Simulation summary

## SnGeO4 (space group Cmmm)
DFT-PBEsol results
calculated band gap: 0.93 eV

## Ca₃LaCr₂O₈ (space group Amm2, No. 38)
PBE+U results
largest spin moment on one atom: 2.830 μB

## wurtzite indium(III) arsenide (space group P6₃mc, No. 186)
PET-OMat-S+D3(BJ) (machine-learned potential) results
volume: 28.6 Å³/atom
experiment: InAs (F-43m): volume = 27.79 Å³/atom (diffraction)

## Ca₄BiSbO (space group I4mm, No. 107)
DFT-PBEsol results
formation energy: -1.63 eV/atom

## Sb₂RuAlO₆ (space group C2/m, No. 12), under 3 GPa
DFT-PBEsol results
density of states within about 0.2 eV of the Fermi level: 0.346 states/eV per atom
spin polarisation near the Fermi level: -17.95 %

## glaserite-type K₃NaSe₂O₈, -3% axial strain in the [1-100] direction
DFT-PBEsol results
remark: doubtful
hole mass (harmonic mean over directions): 3.330 m_e

## HoB2 (space group P6/mmm), +2% biaxial strain in the (0001) plane, other dimensions held
DFT-PBE results
mean Fermi velocity: 2.683 10⁵ m/s
largest spin moment on one atom: 3.780 μB
energy relative to the unstrained cell: 11.21 meV/atom
mean in-plane stress, positive in tension: 7.312 GPa

## Pb₂TiSnO₆ (space group Pmm2, No. 25), +1.5% (010) biaxial strain, out-of-plane dimension fixed
vdW-DF-cx results
hole mass (harmonic mean over directions): 0.649 m_e

## CdI2-type magnesium iodide
PBE+D3(BJ) results
hole mass (harmonic mean over directions): 0.682 m_e

## InGaN₂ (space group Pmc2₁, No. 26), +1.5% axial strain in the [010] direction
HSE06@PBE results
calculated smallest direct gap: 1.514 eV
experiment: In0.5Ga0.5N (alloy, wurtzite, P63mc): band gap = 1.75 eV (film, 295 K, optical absorption)

## CsSc₃Au₂Te₆ (space group C2/m, No. 12), +1.5% axial strain in the [010] direction
DFT (LDA) results
lattice constant a: 17.27 Å
lattice constant b: 4.208 Å
lattice constant c: 10.29 Å
density: 6.800 g/cm³
mean distance to the nearest neighbour: 2.858 Å
shortest distance from Sc to its first shell of neighbours: 2.810 Å

## LAO (LaAlO₃) (space group P3m1, No. 156)
PBE+D3(BJ) results
density: 5.365 g/cm³
mean distance to the nearest neighbour: 2.045 Å
lattice constant a: 3.527 Å
lattice constant c: 6.143 Å
mean distance from the La site to its 6 nearest neighbours: 2.369 Å
experiment: LaAlO3 (rhombohedral perovskite, R-3c): density = 6.51 g/cm³

## NbPt₃Se₈ (space group P2/m, No. 10)
PBE+D3(BJ) results
density: 8.722 g/cm³
mean distance to the nearest neighbour: 2.537 Å
lattice constant a: 5.340 Å
lattice constant b: 3.692 Å
lattice constant c: 12.65 Å
β of the conventional cell: 90.65 °

## W₂SeS₃, 2D sheet
HSE06@PBE results
remark: doubtful
ionization energy: 5.50 eV

## IrIn6Si2O8 (space group Fm-3m), -3.6% biaxial strain in the (001) plane
DFT-PBE results
energy relative to the unstrained cell: 15.21 meV/atom
mean in-plane stress, positive in tension: -4.338 GPa

## L12 AlFe₃ (space group Pm-3m, No. 221)
MACE-MPA-0 (machine-learned potential) results
volume: 11.8 Å³/atom